Computed values

Formula & Space group & System & Method & Theoretical smallest direct gap [eV] & experiment \\
\hline
Mg2SO & P4/mmm & (110) surface, 14.6 Å film & PBE0@PBE & 5.193 & - \\
tetragonal Ag₄WO₄ & I4/mmm, no. 139 & - & GGA-PBEsol & 0.944 & - \\
monoclinic InGa₄P₃As₂ & Cm, no. 8 & (010) surface plane, 4.0 Å slab & r²SCAN & 2.156 & - \\
rhombohedral Sb₂S₃ (antimony sulfide) & R3̄m, no. 166 & 2D sheet, 2-layer slab & HSEsol & 0.815 & bulk Sb2S3 (Pnma): smallest direct gap 1.72 eV (single crystal, direct, optical absorption) \\
monoclinic HfSSe & Cm, no. 8 & 2D sheet, 2-layer slab & HSE06@PBE & 1.595 & - \\
wurtzite cadmium telluride & P6₃mc, no. 186 & (112̄0) surface plane, 4.7 Å slab & GGA-PBE & 2.205 & CdTe (P63mc): band gap 1.47 eV (film, UV-Vis absorption) \\
orthorhombic SiGe & Pmma, no. 51 & (100) surface plane, 7.9 Å layer with hydrogen surface passivation & HSE06@PBE & 1.894 & - \\
chalcopyrite silver thiogallate & I4̄2d, no. 122 & (110) surface plane, 12.0 Å slab & PBE0@PBE & 3.511 & bulk AgGaS2 (I-42d): band gap 2.7 eV (300 K, thermal gap) \\